Relaxed structures from a DFT study of interstitial C in Sb2S3 (Pnma)

They can include metastable forms and reference structures, such as a clean host or a free molecule. Learned potentials proposed many of the starting structures, and made any amorphous part.

A periodic cell (CS72Sb48, charge +3, atomic moments summing to 0.5 μB), relaxed in r2SCAN+rVV10:
121
Lattice="0 11.4668 -11.2231 0 -11.4668 -11.2231 -11.522 0 -11.2231" pbc="T T T"
S -11.385 -0.491 -29.749
Sb -11.504 3.135 -29.489
Sb -9.39 -1.11 -28.079
Sb -11.5 -4.613 -27.233
S -7.74 1.451 -27.045
S -11.469 -2.262 -26.338
S -7.671 -2.305 -26.325
Sb -9.599 2.556 -25.713
S -9.62 -5.186 -25.501
S -5.837 0.498 -24.369
S -9.627 0.543 -24.2
Sb -9.596 -3.165 -23.919
Sb -5.77 -3.146 -23.925
S -7.671 3.454 -23.46
Sb -3.958 1.141 -22.832
S -11.458 7.272 -22.762
S -7.71 -4.302 -22.713
S -7.585 7.183 -22.702
Sb -11.435 -10.422 -22.62
Sb -7.731 1.231 -22.407
Sb -9.688 -7.005 -21.751
Sb -5.789 4.534 -21.699
Sb -9.621 4.605 -21.709
S -9.646 -1.462 -21.394
S -5.848 -1.494 -21.349
S -2.058 -1.185 -21.27
S -9.454 9.926 -21.298
S -9.637 -9.269 -20.762
S -9.575 2.322 -20.721
S -5.741 2.279 -20.736
S -1.882 1.658 -20.387
C -2.466 0.08 -20.163
Sb -3.967 -2.674 -20.146
Sb -7.748 -2.598 -20.095
Sb -7.501 8.858 -20.139
S -7.75 -6.277 -19.978
S -7.648 5.232 -19.959
S -11.49 5.262 -19.951
S -3.881 -6.202 -19.948
S -3.813 5.182 -19.919
Sb -11.242 8.847 -19.762
S -3.612 -0.306 -18.946
S -7.778 -0.52 -18.608
S -7.532 10.931 -18.608
Sb -7.695 -8.264 -18.431
Sb -11.503 3.236 -18.41
Sb -7.656 3.215 -18.441
Sb -3.847 3.172 -18.331
S -5.677 -3.311 -17.975
S -9.553 8.077 -17.955
S -9.647 -3.426 -17.804
S -1.884 -3.382 -17.837
S -5.678 7.992 -17.757
S -5.798 -7.158 -17.17
S -9.611 -7.126 -17.156
S -1.906 -7.126 -17.173
S -9.57 4.309 -17.15
S -5.755 4.321 -17.14
S -1.908 4.287 -17.106
Sb -9.717 -1.101 -16.944
Sb -5.965 -1.179 -16.761
Sb -5.68 10.289 -16.835
Sb -1.717 -1.217 -16.661
Sb -11.438 -4.542 -16.08
Sb -3.789 -4.522 -16.07
Sb -3.766 6.887 -16.083
Sb -7.646 -4.575 -16
S -3.852 -9.959 -15.863
S -11.49 1.468 -15.854
Sb -7.545 6.836 -15.921
S -7.64 1.427 -15.805
S -3.821 1.478 -15.792
S 0 1.466 -15.775
S -7.605 -2.191 -15.169
S -3.802 -2.252 -15.096
S -11.509 -2.304 -15.016
S -3.794 9.127 -15.01
Sb -5.778 -8.868 -14.618
Sb -1.919 -8.898 -14.574
Sb -9.588 2.528 -14.567
Sb -5.746 2.55 -14.51
Sb -1.934 2.579 -14.5
S -5.73 -5.17 -14.322
S -1.898 -5.184 -14.34
S -9.446 -5.114 -14.296
S -1.875 6.217 -14.278
S -5.745 6.249 -14.222
S -1.925 -10.996 -13.164
S -9.543 0.465 -13.06
S -5.713 0.532 -12.998
S -1.911 0.542 -12.998
Sb -1.843 8.294 -12.986
Sb -5.698 -3.148 -12.752
Sb -1.903 -3.15 -12.738
Sb -9.529 -3.103 -12.625
S -3.867 -8.025 -12.415
S -0.047 -8.128 -12.247
S -7.689 3.419 -12.227
S -3.829 3.479 -12.241
S -0.006 3.483 -12.212
S -3.798 -4.32 -11.556
S -0.009 -4.321 -11.515
S -3.815 7.313 -11.477
Sb -3.833 1.215 -11.253
Sb -7.644 1.172 -11.207
Sb -0.021 1.207 -11.25
Sb -5.824 4.583 -10.469
Sb -1.949 4.613 -10.475
Sb -1.987 -6.769 -10.435
S -5.634 -1.437 -10.178
S -1.904 -1.447 -10.193
S -5.778 2.309 -9.483
S -1.927 2.363 -9.469
Sb -3.772 -2.564 -8.895
Sb -0.014 -2.595 -8.947
S -0.085 -6.381 -8.74
S -3.784 -0.551 -7.359
S -0.072 -0.546 -7.409
Sb -3.833 3.237 -7.212
S -1.894 -3.48 -6.517
Sb -1.927 -1.182 -5.56

A periodic cell (CS36Sb24, charge +2), relaxed in r2SCAN+rVV10 with forces of up to 0.26 eV/Å left:
61
Lattice="0 0 -11.2231 0 -11.4668 0 -11.522 0 0" pbc="T T T"
Sb -4.085 -10.27 -11.134
Sb -5.849 -6.953 -10.584
Sb -2.017 -6.875 -10.377
Sb -9.64 -6.82 -10.439
Sb -0.042 -10.64 -10.285
S -5.715 -1.453 -10.192
S -1.901 -1.519 -10.169
S -9.537 -1.546 -10.146
S -9.662 -9.169 -9.532
S -5.777 -9.228 -9.512
S -1.941 -9.193 -9.337
Sb -7.605 -2.581 -8.875
Sb -3.836 -2.579 -8.898
S -7.744 -6.34 -8.772
Sb -11.486 -2.636 -8.848
S -3.851 -6.278 -8.723
S -0.005 -6.216 -8.686
S -11.473 -0.575 -7.371
S -7.626 -0.552 -7.369
S -3.797 -0.548 -7.384
Sb -3.91 -8.322 -7.191
Sb -11.477 -8.248 -7.151
Sb -7.705 -8.325 -7.066
S -9.537 -3.455 -6.612
S -5.696 -3.456 -6.591
S -1.863 -3.459 -6.617
S -5.785 -7.128 -5.976
S -1.934 -7.147 -5.993
S -9.559 -7.133 -5.895
Sb -9.515 -1.208 -5.599
Sb -5.702 -1.184 -5.629
Sb -1.886 -1.201 -5.626
Sb -7.611 -4.562 -4.83
Sb -11.446 -4.549 -4.836
Sb -3.781 -4.541 -4.85
S -7.689 -9.98 -4.583
S -3.877 -10.007 -4.576
S -0.074 -9.941 -4.613
S -11.459 -2.295 -3.853
S -3.788 -2.284 -3.862
S -7.629 -2.295 -3.848
Sb -2.002 -8.616 -3.612
Sb -9.64 -8.986 -3.268
Sb -5.78 -8.888 -3.274
S -9.541 -5.223 -3.099
S -5.689 -5.236 -3.1
S -1.856 -5.203 -3.109
S -9.628 -11.034 -1.815
S -5.778 -10.955 -1.791
S -1.696 -10.559 -1.815
Sb -9.534 -3.206 -1.583
Sb -1.846 -3.214 -1.555
Sb -5.683 -3.247 -1.549
S -0.177 -8.024 -1.24
S -7.716 -8.056 -1.02
S -3.866 -8.033 -0.959
C -0.634 -9.619 -0.892
S -3.744 -4.35 -0.287
S -11.45 -4.327 -0.313
S -7.609 -4.332 -0.307
Sb -7.834 -10.409 -0.19

A periodic cell (CS36Sb24, charge +2), relaxed in r2SCAN+rVV10 with forces of up to 0.31 eV/Å left:
61
Lattice="0 0 -11.2231 0 -11.4668 0 -11.522 0 0" pbc="T T T"
C -11.023 -9.345 -11.176
Sb -3.778 -10.229 -11.144
Sb -5.86 -6.953 -10.59
Sb -9.642 -6.612 -10.472
Sb -2.039 -6.856 -10.325
S -9.593 -1.418 -10.056
S -5.795 -1.401 -10.15
S -1.965 -1.43 -10.081
S -9.934 -9.176 -9.906
S -5.801 -9.227 -9.569
S -2.009 -9.151 -9.385
Sb -3.89 -2.513 -8.86
S -7.768 -6.328 -8.761
Sb -0.014 -2.559 -8.815
Sb -7.651 -2.532 -8.837
S -3.924 -6.253 -8.713
S -11.513 -6.222 -8.689
Sb -3.852 -8.351 -7.305
S -7.652 -0.54 -7.292
S -3.874 -0.521 -7.303
S -0.011 -0.545 -7.303
Sb -11.508 -8.294 -7.143
Sb -7.716 -8.314 -7.099
S -9.59 -3.455 -6.567
S -1.935 -3.45 -6.564
S -5.744 -3.452 -6.505
S -5.837 -7.158 -5.996
S -1.913 -7.214 -5.998
S -9.61 -7.148 -5.852
Sb -9.602 -1.207 -5.56
Sb -1.928 -1.188 -5.58
Sb -5.771 -1.179 -5.543
Sb -11.497 -4.554 -4.807
Sb -7.65 -4.56 -4.799
Sb -3.821 -4.569 -4.79
S -0.038 -9.989 -4.676
S -7.691 -9.915 -4.623
S -3.87 -9.946 -4.577
S -11.516 -2.295 -3.819
S -7.684 -2.312 -3.786
S -3.816 -2.337 -3.756
Sb -9.638 -8.853 -3.451
Sb -1.94 -8.838 -3.427
Sb -5.758 -8.81 -3.28
S -9.6 -5.217 -3.048
S -5.75 -5.235 -3.045
S -1.876 -5.238 -3.042
S -9.466 -11.081 -2.106
S -1.981 -10.935 -1.935
S -5.724 -10.921 -1.843
Sb -9.571 -3.218 -1.534
Sb -5.734 -3.206 -1.543
Sb -1.916 -3.231 -1.535
S -7.717 -8.031 -1.076
S -3.84 -8.006 -1.008
S -11.484 -8.061 -0.93
Sb -11.462 -11.42 -0.61
Sb -7.564 -10.36 -0.221
S -11.478 -4.283 -0.225
S -7.665 -4.291 -0.24
S -3.819 -4.294 -0.241

A periodic cell (CS36Sb24, charge +2), relaxed in r2SCAN+rVV10 with forces of up to 0.31 eV/Å left:
61
Lattice="0 0 -11.2231 0 -11.4668 0 -11.522 0 0" pbc="T T T"
Sb -5.849 -6.882 -10.553
Sb -1.951 -6.927 -10.561
Sb -9.652 -6.848 -10.494
S -5.548 -1.331 -10.051
S -2.558 -1.219 -10.1
S -9.438 -1.499 -10.022
S -9.651 -9.122 -9.514
S -5.827 -9.117 -9.525
S -1.987 -9.138 -9.514
Sb -2.995 -3.57 -9.235
C -4.035 -1.532 -9.089
S -3.926 -6.253 -8.769
S -7.743 -6.18 -8.764
S -0.042 -6.184 -8.765
Sb -7.464 -2.604 -8.838
Sb -11.2 -2.617 -8.601
S -3.949 -0.59 -7.574
S -7.608 -0.531 -7.353
S -0.021 -0.484 -7.392
Sb -7.709 -8.19 -7.232
Sb -0.02 -8.194 -7.229
Sb -3.87 -8.249 -7.131
S -9.598 -3.368 -6.717
S -1.937 -3.475 -6.565
S -5.694 -3.501 -6.54
S -9.631 -7.122 -5.94
S -5.794 -7.11 -5.921
S -1.947 -7.113 -5.937
Sb -5.739 -1.19 -5.665
Sb -1.88 -1.19 -5.652
Sb -9.51 -1.085 -5.623
Sb -7.567 -4.56 -4.785
Sb -3.788 -4.553 -4.849
S -3.903 -9.998 -4.654
Sb -11.436 -4.586 -4.711
S -7.774 -10.023 -4.623
S -0.067 -10.02 -4.63
S -7.688 -2.229 -3.942
S -0.039 -2.224 -3.896
S -3.801 -2.315 -3.792
Sb -9.672 -8.925 -3.354
Sb -1.978 -8.925 -3.355
Sb -5.838 -8.939 -3.337
S -1.844 -5.18 -3.044
S -9.575 -5.091 -2.993
S -5.781 -5.137 -3.038
S -9.663 -10.917 -1.782
S -5.815 -10.94 -1.819
S -1.983 -10.933 -1.81
Sb -1.857 -3.063 -1.734
Sb -5.787 -3.045 -1.606
Sb -9.573 -3.05 -1.419
S -7.729 -7.991 -1.06
S -3.896 -7.927 -1.116
S -0.064 -8.024 -1.033
S -3.851 -4.244 -0.405
S -11.515 -4.109 -0.264
S -7.627 -4.171 -0.248
Sb -3.901 -10.191 -0.103
Sb -0.049 -10.281 -0.037
Sb -7.724 -10.227 -0.023

A periodic cell (CS36Sb24, charge +4), relaxed in r2SCAN+rVV10 with forces of up to 0.14 eV/Å left:
61
Lattice="0 0 -11.2231 0 -11.4668 0 -11.522 0 0" pbc="T T T"
Sb -7.668 -10.355 -11.2
Sb -0.001 -10.353 -11.198
Sb -9.585 -6.967 -10.493
Sb -5.69 -6.89 -10.424
Sb -1.958 -6.886 -10.439
S -5.739 -1.5 -10.215
S -1.905 -1.483 -10.213
S -9.581 -1.485 -10.09
S -9.585 -9.262 -9.514
S -5.827 -9.151 -9.307
S -1.815 -9.146 -9.304
Sb -3.812 -2.599 -9.072
Sb -7.585 -2.596 -8.769
Sb -0.047 -2.585 -8.773
S -11.423 -6.254 -8.677
S -7.73 -6.263 -8.669
S -3.819 -6.276 -8.699
Sb -7.425 -8.415 -7.486
Sb -0.186 -8.409 -7.497
S -3.815 -0.63 -7.392
S -7.603 -0.509 -7.407
S -0.02 -0.51 -7.408
Sb -3.798 -8.346 -7.094
S -9.573 -3.338 -6.727
S -5.733 -3.43 -6.611
S -1.881 -3.434 -6.608
S -5.738 -7.261 -5.961
S -1.864 -7.256 -5.956
S -9.554 -7.006 -5.715
Sb -9.573 -1.116 -5.62
Sb -5.7 -1.095 -5.612
Sb -1.935 -1.096 -5.606
Sb -7.442 -4.354 -5.021
Sb -0.15 -4.352 -5.043
Sb -3.798 -4.627 -4.69
S -3.845 -10.037 -4.606
S -7.675 -10.074 -4.525
S 0.001 -10.091 -4.535
C -9.548 -6.565 -4.211
S -3.808 -2.293 -3.869
S -11.458 -2.217 -3.899
S -7.689 -2.218 -3.893
Sb -5.79 -8.922 -3.36
Sb -1.892 -8.925 -3.387
Sb -9.604 -9.22 -3.113
S -5.74 -5.2 -3.116
S -1.856 -5.198 -3.125
S -9.538 -5.814 -2.842
S -5.694 -10.993 -1.809
S -1.941 -10.987 -1.817
S -9.596 -11.185 -1.653
Sb -5.739 -3.161 -1.56
Sb -1.841 -3.157 -1.581
S -11.52 -8.117 -1.002
S -7.653 -8.134 -1.021
Sb -9.54 -2.863 -1.036
S -3.82 -8.053 -0.816
S -11.415 -4.342 -0.37
S -7.664 -4.338 -0.329
S -3.784 -4.289 -0.346
Sb -3.818 -10.476 -0.215

A periodic cell (CS72Sb48, charge +4), relaxed in r2SCAN+rVV10:
121
Lattice="0 11.4668 -11.2231 0 -11.4668 -11.2231 -11.522 0 -11.2231" pbc="T T T"
Sb -11.504 3.185 -29.575
Sb -9.598 -1.147 -28.072
S -11.494 1.47 -26.97
S -7.72 1.471 -26.975
S -11.512 -2.253 -26.302
S -7.698 -2.265 -26.303
Sb -9.61 2.667 -25.806
S -9.601 6.26 -25.516
S -9.59 -5.845 -25.279
S -5.78 0.513 -24.235
S -9.603 0.609 -24.196
Sb -5.789 -3.173 -24.044
S -11.488 -8.154 -23.501
Sb -9.607 -2.737 -23.482
S -7.644 3.486 -23.37
S -11.447 -4.311 -22.871
S -7.758 -4.31 -22.878
S -7.683 7.174 -22.704
Sb -3.792 1.087 -22.562
Sb -11.489 1.183 -22.487
Sb -7.712 1.182 -22.499
Sb -9.613 -6.966 -21.708
Sb -5.682 4.597 -21.687
Sb -9.604 4.589 -21.627
S -5.75 -1.507 -21.363
S -1.919 -1.453 -21.431
S -9.601 -1.441 -21.318
S -9.597 10.002 -21.345
S -9.608 -9.256 -20.735
S -9.607 2.299 -20.675
S -1.868 2.253 -20.723
S -5.781 2.361 -20.509
Sb -3.828 -2.582 -20.206
Sb -11.509 8.92 -20.104
Sb -7.68 8.919 -20.108
S -11.478 -6.29 -19.933
S -7.742 -6.282 -19.933
S -3.962 -6.266 -19.918
Sb -7.575 -2.594 -19.92
S -3.724 5.191 -19.923
S -11.493 5.248 -19.834
S -7.727 5.245 -19.834
Sb -7.399 3.079 -18.704
S -3.801 -0.566 -18.61
S -11.509 -0.497 -18.593
S -7.692 -0.502 -18.596
S -0.032 -0.508 -18.597
S -7.649 10.958 -18.59
Sb -7.709 -8.279 -18.361
Sb -3.699 3.156 -18.36
S -5.804 -3.415 -17.882
S -9.604 8.078 -17.898
S -9.603 -3.4 -17.809
S -1.937 -3.438 -17.801
S -5.736 8.028 -17.8
S -2.026 -7.263 -17.193
S -5.66 4.198 -17.197
S -9.606 -7.153 -17.089
S -5.852 -7.142 -17.095
S -1.84 4.323 -17.093
Sb -1.948 -1.094 -16.861
S -9.61 4.431 -16.918
Sb -5.729 10.368 -16.852
Sb -9.598 -1.15 -16.764
Sb -5.747 -1.167 -16.831
Sb -7.462 7.093 -16.257
Sb -0.221 -4.366 -16.244
Sb -11.498 -4.537 -16.029
Sb -7.708 -4.539 -16.024
Sb -3.942 -4.607 -15.937
Sb -3.742 6.861 -15.932
S -3.897 -10.028 -15.806
S -3.794 1.438 -15.797
S -7.638 1.379 -15.745
C -9.599 4.846 -15.409
S -11.516 -2.257 -15.077
S -7.688 -2.258 -15.076
S -3.885 -2.291 -15.087
S -3.796 9.179 -15.085
Sb -1.919 -8.929 -14.596
Sb -5.771 2.53 -14.583
Sb -5.779 -8.907 -14.515
Sb -1.915 2.559 -14.501
S -1.972 -5.201 -14.346
Sb -9.606 2.2 -14.27
S -5.707 6.262 -14.348
S -5.803 -5.209 -14.248
S -1.878 6.256 -14.249
S -2.002 -10.964 -13.007
S -5.683 0.499 -12.998
S -1.895 0.511 -13.004
S -9.602 0.221 -12.887
Sb -1.898 -3.174 -12.815
Sb -9.607 -3.202 -12.735
Sb -5.774 -3.147 -12.711
Sb -1.908 8.317 -12.709
S -7.723 3.313 -12.277
S -3.918 -8.019 -12.107
S -3.769 3.452 -12.105
S -0.044 3.484 -12.145
S -3.83 -4.284 -11.524
S -3.853 7.184 -11.521
S -0.001 7.159 -11.483
Sb -3.885 1.091 -11.337
Sb -0.018 -10.349 -11.146
Sb -7.667 1.126 -11.134
Sb -2.004 4.602 -10.46
Sb -1.892 -6.921 -10.422
Sb -5.803 4.556 -10.415
S -5.761 -1.446 -10.201
S -1.924 -1.499 -10.134
S -5.819 2.262 -9.496
S -1.909 2.362 -9.288
Sb -3.843 -2.573 -8.974
Sb -0.098 -2.592 -8.689
Sb -0.287 3.078 -7.484
S -3.88 -0.561 -7.383
Sb -3.985 3.162 -7.132
S -1.875 -3.41 -6.662
Sb -1.93 -1.163 -5.604
S -0.052 1.388 -4.53

A periodic cell (CS36Sb24, charge +4), relaxed in r2SCAN+rVV10 with forces of up to 0.17 eV/Å left:
61
Lattice="0 0 -11.2231 0 -11.4668 0 -11.522 0 0" pbc="T T T"
Sb -11.502 -10.246 -11.18
Sb -5.753 -6.878 -10.474
Sb -1.87 -6.887 -10.496
Sb -9.57 -6.89 -10.409
S -5.701 -1.492 -10.248
S -1.945 -1.478 -10.229
S -9.586 -1.468 -9.929
S -9.579 -9.149 -9.415
S -1.948 -9.087 -9.378
S -5.649 -9.055 -9.29
Sb -3.814 -2.74 -9.244
S -11.478 -6.215 -8.687
S -7.681 -6.207 -8.679
S -3.796 -6.085 -8.721
Sb -7.606 -2.705 -8.704
Sb -0.042 -2.703 -8.713
S -7.545 -0.489 -7.507
S -0.09 -0.502 -7.498
Sb -3.862 -8.129 -7.386
S -3.826 -0.596 -7.38
Sb -7.673 -8.257 -7.187
Sb -11.477 -8.247 -7.18
S -9.581 -3.339 -6.869
S -5.736 -3.472 -6.589
S -1.903 -3.475 -6.599
S -5.814 -7.111 -5.875
Sb -9.585 -1.014 -5.929
S -9.572 -7.208 -5.848
S -1.746 -7.067 -5.832
Sb -5.645 -1.118 -5.707
Sb -2.015 -1.128 -5.699
Sb -7.32 -4.861 -5.063
Sb -0.335 -4.911 -5.098
Sb -3.827 -4.588 -4.699
S -7.694 -10.099 -4.557
S -3.833 -10.025 -4.577
S -11.506 -10.098 -4.53
S -11.077 -2.511 -3.898
S -8.072 -2.539 -3.917
S -3.815 -2.249 -3.892
C -9.587 -3.367 -3.663
Sb -9.592 -8.945 -3.392
Sb -5.752 -8.98 -3.279
Sb -1.917 -8.966 -3.261
S -9.581 -5.008 -3.288
S -5.74 -5.167 -3.08
S -1.898 -5.176 -3.075
S -5.747 -10.967 -1.729
S -1.906 -10.956 -1.707
S -9.568 -10.929 -1.684
Sb -5.826 -3.013 -1.472
Sb -1.775 -3.044 -1.528
S -3.828 -8.003 -0.988
S -0.004 -8.008 -0.96
S -7.604 -7.998 -0.929
Sb -9.56 -2.724 -0.854
S -3.798 -4.199 -0.424
S -11.421 -4.292 -0.325
S -7.684 -4.283 -0.294
Sb -7.689 -10.272 -0.018
Sb -3.809 -10.279 -0.001

A periodic cell (CS36Sb24, charge +4), relaxed in r2SCAN+rVV10 with forces of up to 0.23 eV/Å left:
61
Lattice="0 0 -11.2231 0 -11.4668 0 -11.522 0 0" pbc="T T T"
Sb -3.943 -10.315 -11.055
Sb -11.424 -10.309 -11.029
Sb -9.619 -6.98 -10.463
Sb -5.726 -6.968 -10.465
Sb -1.913 -7.066 -10.319
S -9.672 -1.654 -10.225
S -5.796 -1.614 -10.236
S -1.96 -1.465 -10.069
S -9.6 -9.247 -9.438
S -5.751 -9.228 -9.442
S -1.914 -9.315 -9.302
Sb -7.719 -2.863 -9.241
Sb -3.836 -2.682 -8.922
Sb -0.104 -2.698 -8.896
S -11.496 -6.267 -8.659
S -7.678 -6.325 -8.73
S -3.847 -6.27 -8.67
S -7.706 -0.679 -7.509
S -3.977 -0.552 -7.494
S -11.459 -0.545 -7.493
Sb -11.454 -8.267 -7.14
Sb -3.866 -8.278 -7.144
Sb -7.658 -8.222 -7.047
S -1.956 -3.37 -6.688
S -9.635 -3.469 -6.403
S -5.754 -3.491 -6.417
Sb -1.97 -1.065 -5.854
S -1.897 -7.216 -5.837
S -9.567 -7.135 -5.822
S -5.729 -7.13 -5.831
Sb -5.857 -1.052 -5.813
Sb -9.587 -1.036 -5.831
Sb -7.721 -4.67 -4.778
Sb -11.487 -4.518 -4.797
Sb -3.944 -4.528 -4.849
S -3.883 -10.068 -4.615
S -0.014 -10.076 -4.594
S -7.696 -10.038 -4.509
S -3.824 -2.185 -3.812
S -0.074 -2.167 -3.829
Sb -1.947 -8.868 -3.573
S -7.669 -2.42 -3.554
Sb -9.63 -9.018 -3.187
Sb -5.776 -9.005 -3.202
S -9.686 -5.262 -3.075
S -5.708 -5.28 -3.082
S -1.883 -5.281 -2.839
Sb -1.946 -1.906 -2.065
S -1.938 -10.956 -1.816
Sb -5.824 -3.163 -1.779
S -9.609 -11.061 -1.704
S -5.754 -11.049 -1.717
Sb -9.593 -3.147 -1.741
C -1.853 -4.668 -1.24
S -7.683 -8.125 -1.001
S -3.809 -8.129 -0.926
S -0.017 -8.141 -0.938
S -3.342 -4.458 -0.395
S -0.376 -4.377 -0.398
S -7.711 -4.279 -0.418
Sb -7.68 -10.413 -0.038

A periodic cell (CS72Sb48, charge +4), relaxed in r2SCAN+rVV10:
121
Lattice="0 11.4668 -11.2231 0 -11.4668 -11.2231 -11.522 0 -11.2231" pbc="T T T"
S -11.477 -0.521 -29.805
Sb -9.649 -1.124 -28.152
S -7.709 1.471 -27.014
S -7.593 -2.347 -26.136
Sb -9.64 2.54 -25.726
S -9.676 6.235 -25.563
S -9.667 -5.203 -25.537
Sb -5.897 -3.124 -24.295
S -9.63 0.502 -24.221
S -5.802 0.508 -24.206
Sb -9.663 -3.137 -24.017
S -7.718 3.438 -23.452
S -7.711 -4.225 -22.847
Sb -7.728 1.151 -22.509
Sb -11.428 -10.245 -22.353
Sb -3.946 1.218 -22.347
Sb -9.64 -6.897 -21.718
Sb -9.604 4.55 -21.706
Sb -5.735 4.568 -21.722
S -9.591 -1.487 -21.47
S -5.729 -1.515 -21.429
S -9.664 9.96 -21.429
S -1.932 -1.362 -21.261
S -9.638 -9.191 -20.744
S -9.596 2.317 -20.67
S -5.739 2.278 -20.739
S -1.928 2.281 -20.704
Sb -7.655 -2.634 -20.306
Sb -7.728 8.813 -20.34
Sb -3.809 -2.544 -20.07
S -7.749 -6.25 -19.97
S -7.637 5.218 -19.977
S -3.842 5.221 -19.97
S -3.863 -6.221 -19.881
S -11.467 -0.487 -18.803
S -7.697 -0.557 -18.718
S -7.697 10.896 -18.72
S -3.912 -0.508 -18.583
Sb -11.442 3.184 -18.462
Sb -7.745 -8.21 -18.364
Sb -7.63 3.26 -18.37
Sb -3.812 3.256 -18.374
Sb -0.036 3.257 -18.37
S -5.837 -3.445 -17.765
S -1.932 -3.403 -17.848
S -9.546 8.015 -17.755
S -9.679 -3.445 -17.727
S -5.708 8.023 -17.731
S -1.931 -7.247 -17.135
S -9.671 -7.094 -17.102
S -5.834 -7.139 -17.147
Sb -9.571 -1.032 -17.088
S -9.544 4.328 -17.147
S -5.706 4.372 -17.105
S -1.926 4.377 -17.111
Sb -5.816 10.438 -17.086
Sb -5.716 -1.13 -16.913
Sb -1.916 -1.195 -16.721
Sb -7.631 -4.579 -16.051
Sb -3.846 -4.58 -16.08
Sb -0.018 -4.579 -16.084
Sb -11.477 -4.473 -16.073
Sb -3.923 7.005 -16.097
Sb -7.77 6.874 -16.038
S -3.897 -10.011 -15.87
S -11.487 1.454 -15.869
S -3.841 1.444 -15.782
S -0.026 1.442 -15.78
S -7.671 1.474 -15.795
S -3.844 -2.276 -15.125
S -0.027 -2.275 -15.129
S -3.816 9.338 -15.083
Sb -1.932 -8.803 -14.873
S -7.792 -2.34 -14.915
Sb -5.793 -8.934 -14.502
Sb -9.596 2.533 -14.505
Sb -5.749 2.549 -14.513
Sb -1.934 2.527 -14.493
S -5.729 -5.201 -14.312
S -1.937 -5.207 -14.323
S -5.702 6.229 -14.34
S -1.917 6.232 -14.081
Sb -1.937 9.591 -13.359
S -1.931 -10.91 -13.129
Sb -9.506 -3.113 -13.072
S -9.571 0.51 -12.986
S -5.746 0.51 -13.005
S -1.93 0.515 -12.966
Sb -1.935 -3.189 -12.794
Sb -5.734 -3.138 -12.815
C -1.906 6.849 -12.466
S -3.831 -8.067 -12.241
S -0.027 -8.064 -12.246
S -7.666 3.445 -12.232
S -3.849 3.429 -12.185
S -0.01 3.422 -12.191
S -7.689 -4.213 -11.617
S -3.388 7.111 -11.642
S -0.424 7.128 -11.647
S -3.836 -4.293 -11.522
S -0.034 -4.303 -11.522
Sb -7.645 1.158 -11.291
Sb -3.853 1.167 -11.231
Sb -0.006 1.166 -11.224
Sb -1.928 -6.936 -10.512
Sb -5.783 4.554 -10.479
Sb -1.934 4.495 -10.304
S -5.8 -1.469 -10.24
S -1.932 -1.489 -10.191
S -1.929 2.216 -9.355
S -5.784 2.321 -9.445
Sb -3.861 -2.661 -9.05
Sb -0.006 -2.661 -9.036
Sb -0.058 8.913 -8.866
S -0.019 -6.249 -8.747
S 0.001 5.249 -8.656
S -3.925 -0.484 -7.581
Sb -3.933 3.181 -7.232
S -1.932 -3.349 -6.728
Sb -1.939 -1.017 -5.993
S -0.049 -2.134 -3.851

A periodic cell (CS36Sb24), relaxed in r2SCAN+rVV10 with forces of up to 0.16 eV/Å left:
61
Lattice="0 0 -11.2231 0 -11.4668 0 -11.522 0 0" pbc="T T T"
Sb -3.836 -9.901 -11.034
Sb -1.733 -6.721 -10.907
Sb -5.875 -6.918 -10.562
Sb -9.56 -6.896 -10.39
S -9.655 -1.41 -10.167
S -5.817 -1.394 -10.161
S -1.969 -1.444 -10.194
C -2.695 -8.311 -9.792
S -5.891 -9.214 -9.613
S -9.603 -9.157 -9.457
S -3.647 -6.985 -8.933
S -0.16 -6.27 -8.864
Sb -7.716 -2.53 -8.911
Sb -3.892 -2.545 -8.943
Sb -0.055 -2.525 -8.911
S -1.798 -9.496 -8.812
S -7.66 -6.215 -8.707
S -3.872 -0.555 -7.381
S -7.714 -0.523 -7.379
S -0.025 -0.524 -7.38
Sb -0.12 -8.303 -7.333
Sb -7.66 -8.231 -7.07
Sb -3.921 -8.606 -6.789
S -9.628 -3.45 -6.589
S -5.779 -3.437 -6.624
S -1.931 -3.446 -6.607
S -2.021 -7.251 -5.93
S -5.691 -7.086 -5.934
S -9.404 -7.04 -5.822
Sb -9.567 -1.159 -5.607
Sb -5.779 -1.189 -5.629
Sb -1.92 -1.179 -5.648
Sb -7.749 -4.553 -4.862
Sb -3.882 -4.543 -4.802
Sb -0.025 -4.526 -4.844
S -7.829 -10.037 -4.674
S -0.057 -10.004 -4.666
S -3.887 -10.034 -4.437
S -3.873 -2.262 -3.856
S -0.04 -2.273 -3.854
S -7.705 -2.24 -3.892
Sb -9.653 -8.805 -3.58
Sb -1.891 -8.921 -3.264
Sb -5.847 -8.903 -3.152
S -5.786 -5.166 -3.075
S -1.941 -5.168 -3.07
S -9.612 -5.131 -3.093
S -9.664 -10.896 -1.874
S -5.859 -10.96 -1.811
S -1.894 -10.908 -1.765
Sb -9.563 -3.092 -1.585
Sb -5.773 -3.133 -1.57
Sb -1.932 -3.122 -1.569
S -4.03 -7.914 -1.317
S -11.519 -8.025 -1.005
S -7.748 -8.007 -1.024
S -11.467 -4.197 -0.347
S -7.683 -4.25 -0.305
S -3.877 -4.217 -0.298
Sb -11.452 -10.389 -0.161
Sb -7.707 -10.344 -0.099
